TiTaCoAl3 (Amm2), +0.75% biaxial strain in the (010) plane by WC => density of states N(E) averaged over approximately E_F ± 0.2 eV 0.459 states/eV per atom
InGa₂As₂Sb (No. 156), -1.2% uniaxial deformation along [11̄00] by PBE+D3(BJ) => theoretical bandgap energy 0.00 eV
ordered CdS₀.₂₅Se₀.₂₅Te₀.₅ (No. 160), +3% (0001) biaxial strain by DFT (PBE) => strain along the (0001) plane normal -2.281 %
Au2PdInSn4 (P2/m) by LAK (remark: doubtful: it includes the strain energy of another functional's geometry) => E_f -0.03 eV per atom
lead telluride (No. 194), -3% (0001) biaxial strain by GFN1-xTB (tight binding) (remark: without LO-TO splitting) => ω_max(Γ) 167 cm^-1; vs observed: unstrained PbTe (rock salt, Fm-3m): highest zone-centre phonon 18 cm⁻¹ (5 K, optical spectroscopy)
ordered Mg₀.₅Zn₀.₅O (No. 156), +1.5% uniaxial deformation along [112̄0] by rigid-ion Morse (force field) => total energy per atom referenced to zero strain 0.721 meV/atom, uniaxial stress (+ tensile, − compressive) 1.270 GPa
K2Te3 (Pnma) by DFT (PBEsol) => hole conductivity effective mass (directional harmonic mean) 1.181 mₑ
potassium hexachloromolybdate(III) (No. 225) by DFT (PBEsol) => theoretical bandgap energy 1.33 eV
ordered W₀.₇₅Mo₀.₂₅Se₁.₇₅Te₀.₂₅ (No. 156), +2% uniaxial deformation along [11̄00] by rev-vdW-DF2 => volume 21.5 Å^3/atom
Ta₅Nb₂Ru₇ (No. 123), +3% (001) biaxial strain by MACE-MPA-0 (machine-learned potential) => total energy per atom referenced to zero strain 20.22 meV/atom, ⟨σ_∥⟩ (tension positive) 4.815 GPa
HfNbTi2Si4 (Pmmm) by PET-OMat-S (machine-learned potential) => volume 15.8 Å^3/atom
Ni3GaC (Pm-3m) by DFT (PBE) => volume 10.8 Å^3/atom
Zn2TiSnO6 (R3) by r²SCAN0 => theoretical bandgap energy 5.47 eV
ScPb2BiO6 (Fm-3m) by BLYP (remark: doubtful: it includes the strain energy of another functional's geometry) => E_f -1.58 eV per atom
ordered Ge₀.₅Si₀.₅O₂ (No. 14) by PBE+D3(BJ)-ATM => volume 8.1 Å^3/atom
CaMg₂As₂ (No. 164), +0.8% (0001) biaxial strain by PET-OMat-S+D3(BJ) (machine-learned potential) => total energy per atom referenced to zero strain 1.128 meV/atom, ⟨σ_∥⟩ (tension positive) 0.983 GPa